DFT results

We ran MACE-MPA-0 (machine-learned potential) on AlRu2Ta [P4/mmm] and found that its softest optical mode frequency at q = 0 (negative if unstable) is 136.3 cm⁻¹.

We ran PET-OMat-S (machine-learned potential) on CdMgS4Zn2 [Cm] and found that its average volume per atom is 22.3 A^3/atom.

When M'-lutetium tantalate is calculated with MACE-MPA-0 (machine-learned potential) (remark: doubtful: it relaxed to a cell whose proportions differ from the given one's by over 8%), the average volume per atom is 12.6 A^3/atom. In experiments on it, the volume is 11.92 Å³/atom (diffraction).

When zinc-blende InAs [F-43m] is calculated with optB88-vdW, the bulk modulus B is 48 GPa. Experimentally, InAs (F-43m) has a bulk modulus of 58 GPa (cubic).